Computed values

r2SCAN, against HSE06's band edges predicts that manganese substituting for phosphorus (MnP) in tetragonal CdP₂ has a defect's donor level, below the conduction-band bottom of 1.62 eV, a defect's acceptor level, above the valence-band top of 1.40 eV, a defect's deepest level, from the nearer band edge of 0.74 eV, a peak of the defect's emission of 1.20 eV and a defect's classical barrier to capture of 1.71 eV.

r2SCAN+rVV10 gives triclinic Ga₂SeS₅ in P1 a hole mass in the lightest direction of 1.15 mₑ, a hole mass in the heaviest direction of 3.70 mₑ, a distance from the holes' edge to the other spin's of 0.00 eV and a holes' distance to the next band at their edge of 0.20 eV.

r2SCAN+U+rVV10 predicts that MnGeBr4 in C2/m has a formation energy of -0.90 eV per atom.

r²SCAN predicts that monoclinic BaRh₃Sb₂ in C2/m has a volume of 21.2 Å³ per atom.

r²SCAN gives the (101̄3) facet of hexagonal MnPtAl in P6₃/mmc a work function of 4.30 eV.

r²SCAN predicts that the (110) facet of hollandite-type MnO₂ has a surface energy of 0.91 J/m².

r2SCAN+rVV10 predicts that the (311) facet of monoclinic Hf₂TiO₆ in P2₁/c has a surface energy of 1.54 J/m².

the study of a defect (r2SCAN, against HSE06's band edges) gives interstitial N in Sr3Ga3SbSi2O14 in P321 a defect's formation energy in mid-gap, under the growth that favours it of 4.87 eV and an interstitial's formation energy in mid-gap, from its element of 3.84 eV.

r2SCAN+rVV10 predicts that α-As₂Te₃ in C2/m has a bulk modulus of 26 GPa. Experiment gives As2Te3 (C2/m) a bulk modulus of 24 GPa (powder, high-pressure X-ray diffraction).

r²SCAN predicts that NbVO5 in P4/nmm (remark: no self-trapped carrier was found) has an electron self-trapping energy of 0.00 eV and a self-trapping energy of an electron on a metal or metalloid of 0.00 eV.

r²SCAN gives orthorhombic La₅Ni₂Al₃ in Cmcm a density of 5.80 g/cm³, an energy above competing phases of 3 meV/atom, a cohesive energy of 4.39 eV/atom and a states at Fermi level of 0.84 per eV per atom.

r²SCAN gives monoclinic Ba₂GeS₄ in P2₁/m a magnetic moment of 0.00 μB per atom.